{"formula": "(010) TaW₂Mo surface", "sg": "Imm2", "case": "9.0 Å thick film", "xc": "HSE06 hybrid DFT", "remark": "doubtful: it includes the strain energy of another functional's geometry", "surface formation energy [J m⁻²]": 3.39}
{"formula": "Sr₂TlSbO₆", "sg": "R3̄", "case": "neutral H at an interstitial site, 30-site supercell", "xc": "SCAN", "computed maximum bandgap in the neighbourhood of the Fermi energy [eV]": 1.329, "computed electronic gap between occupied and empty levels [eV]": 0.000}
{"formula": "Pb4MgSe4S", "sg": "I4", "xc": "PET-MAD-S 1.6 (machine-learned potential)", "Hill-averaged shear modulus GH [GPa]": 23.34, "modulus of elasticity (Hill average) [GPa]": 60.08, "second-order elastic constant C11 [GPa]": 100.6, "second-order elastic constant C12 [GPa]": 30.82, "second-order elastic constant C13 [GPa]": 16.47, "second-order elastic constant C33 [GPa]": 96.10}
{"formula": "dolomite-type CaCoC₂O₆", "case": "neutral missing Co atom, 40-site supercell", "xc": "HSEsol", "computed electronic gap between occupied and empty levels [eV]": 0.694, "net magnetic moment of the simulation cell (spin only) [μ_B]": 11, "maximum local spin moment [μ_B]": 3.201}
{"formula": "(100) MnAu₃ surface", "sg": "I4/mmm", "case": "8.0 Å thick film", "xc": "DFT (PBEsol)", "surface formation energy [J m⁻²]": 1.40}
{"formula": "(001) Cu₈Sn surface", "sg": "I4/mmm", "case": "3.7 Å thick film", "xc": "r2SCAN meta-GGA", "average nearest-neighbor distance [Å]": 2.466, "extent of the slab's atomic coordinates along the surface normal [Å]": 2.649, "shortest interatomic contact [Å]": 2.437}
{"formula": "Hf₃TaSe₈", "case": "two-dimensional (2D) nanosheet", "xc": "HSE06 hybrid DFT", "E_vac − EF [eV]": 4.96}
{"formula": "Y₈FeSb₃TeSe₃", "sg": "C2/m", "xc": "DFT (PBEsol)", "near-Fermi-level density of states (DOS, window half-width ≈ 0.4 eV) [states/eV per atom]": 0.536, "mixing energy relative to Y₈FeSb₃Te₄ and Y₈FeSb₃Se₄ in the R3̄m structure [meV per atom]": 22.44}
{"formula": "MgTe", "sg": "F4̄3m", "case": "substitutional Ge impurity at the Te site, 1 out of 16", "xc": "AM05", "remark": "doubtful: it includes the strain energy of another functional's geometry", "substitution energy E_sub [eV]": 3.97}
{"formula": "ordered In₀.₂Ga₀.₈P₀.₄As₀.₆", "sg": "I4̄m2", "xc": "PET-OMat-S (machine-learned potential)", "remark": "without LO-TO splitting", "ω_max(Γ) [cm-1]": 333}
{"formula": "V₄InC₂Sb", "sg": "P6̄m2", "case": "substitutional Zr impurity at the vanadium site (site 2 of 2), 1 out of 16", "xc": "DFT (PBEsol)", "near-Fermi-level density of states (DOS, window half-width ≈ 0.4 eV) [states/eV per atom]": 0.751}
{"formula": "(010) MnCO₃ surface", "sg": "P2/c", "case": "14.3 Å thick film", "xc": "DFT (PBEsol)", "remark": "not the ground state", "maximum local spin moment [μ_B]": 4.318}
{"formula": "ZrRuIrAl", "sg": "F4̄3m", "case": "substitutional Co impurity at the Ru site, 1 out of 8", "xc": "AM05", "remark": "doubtful", "net magnetic moment of the simulation cell (spin only) [μ_B]": 0.466, "maximum local spin moment [μ_B]": 0.482}
{"formula": "(100) CaRuSn surface", "sg": "P4/nmm", "case": "6.8 Å thick film", "xc": "DFT (PBEsol)", "E_vac − EF [eV]": 3.59}
{"formula": "(010) Ge₂Si₂C surface", "sg": "Cm", "case": "7.2 Å thick film", "xc": "DFT-LDA", "remark": "doubtful: it includes the strain energy of another functional's geometry", "surface formation energy [J m⁻²]": 1.39}
{"formula": "Y₈PTe₄Se₃", "sg": "R3̄m", "case": "neutral missing Y atom (next to 3 Se and 3 Te), 32-atom supercell, referenced to the pure elements", "xc": "PET-MAD-S 1.6 (machine-learned potential)", "formation energy E_f [eV]": 0.81}
{"formula": "Ruddlesden–Popper Ba₃Sn₂O₇", "case": "substitutional Fe impurity at the Sn site, 1 out of 4", "xc": "PBEsol+DMFT", "largest paramagnetic-state d-shell local moment at long times [μ_B]": 3.905, "maximum instantaneous local moment of a d shell [μ_B]": 4.019}
{"formula": "LaF3", "sg": "P63/mmc", "measured": "volume = 13.70 Å³/atom (diffraction)", "xc": "HSE06 hybrid DFT", "volume per atom [Å^3/atom]": 13.8}
{"formula": "CoNiInSb", "sg": "P21", "case": "(100) surface, 14.6 Å film", "xc": "MACE-MPA-0 (machine-learned potential)", "surface formation energy [J m⁻²]": 0.51}
{"formula": "CrN", "sg": "P63/mmc", "case": "(11-20) surface, 4.0 Å film", "xc": "DFT (PBEsol)", "average nearest-neighbor distance [Å]": 1.885, "extent of the slab's atomic coordinates along the surface normal [Å]": 2.605, "shortest interatomic contact [Å]": 1.853}
{"formula": "Co₂AlSi₂", "sg": "P3̄m1", "case": "substitutional Mo impurity at the Co site, 5.56% Mo doping", "xc": "optB88-vdW", "near-Fermi-level density of states (DOS, window half-width ≈ 0.4 eV) [states/eV per atom]": 0.387}
{"formula": "ordered Sn₀.₅Ge₀.₂₅Si₀.₂₅", "sg": "P6̄m2", "xc": "r2SCAN meta-GGA", "lattice parameter a [Å]": 4.281, "c-axis lattice parameter [Å]": 14.09}
{"formula": "(101) ScHf₄Rh₅ surface", "sg": "P4/mmm", "case": "12.6 Å thick film", "xc": "HSE06 hybrid DFT", "computed band gap Eg [eV]": 0.00}
{"formula": "CaNb₂IrPt", "sg": "Fmm2", "xc": "DFT-LDA", "remark": "doubtful: it includes the strain energy of another functional's geometry", "mixing energy relative to CaNb₂Ir₂ and CaNb₂Pt₂ in the I4/mmm structure [meV per atom]": 8.983}
{"formula": "AuInTe₂", "case": "neutral Te antisite on the In site in a sheet, 32-site supercell", "xc": "vdW-DF-C09", "net magnetic moment of the simulation cell (spin only) [μ_B]": 1, "maximum local spin moment [μ_B]": 0.443}
{"formula": "TaP", "sg": "I4₁md", "case": "neutral Al at an interstitial site, P-rich limit, 36-atom supercell", "xc": "r²SCAN+D3(BJ)-ATM+SOC", "remark": "doubtful: it includes the strain energy of another functional's geometry", "formation energy E_f [eV]": 3.49}
{"formula": "Zr4PtZn", "sg": "C2/m", "xc": "PET-OMAD-S (machine-learned potential)", "incompressibility [GPa]": 114}
{"formula": "(100) ScAu₃ surface", "sg": "Pmmn", "case": "4.8 Å thick film", "xc": "DFT (PBEsol)", "surface formation energy [J m⁻²]": 1.14}
{"formula": "ordered MoAs₀.₇₅P₀.₂₅", "sg": "Pm", "case": "neutral missing P atom, 32-site supercell", "xc": "r2SCAN meta-GGA", "near-Fermi-level density of states (DOS, window half-width ≈ 0.4 eV) [states/eV per atom]": 0.605}
{"formula": "Cd3STe2", "sg": "P3m1", "xc": "r2SCAN meta-GGA", "lattice parameter a [Å]": 4.475, "c-axis lattice parameter [Å]": 21.99}
{"formula": "LaZn₃N₃", "sg": "P6₃/mmc", "case": "neutral missing La atom, 42-site supercell", "xc": "HSE06 hybrid DFT", "computed maximum bandgap in the neighbourhood of the Fermi energy [eV]": 1.748, "computed electronic gap between occupied and empty levels [eV]": 0.000, "net magnetic moment of the simulation cell (spin only) [μ_B]": 1, "maximum local spin moment [μ_B]": 0.199}
{"formula": "TiCr2S6", "sg": "C2/m", "xc": "r²SCAN+rVV10", "net spin moment [μ_B/atom]": 0.50}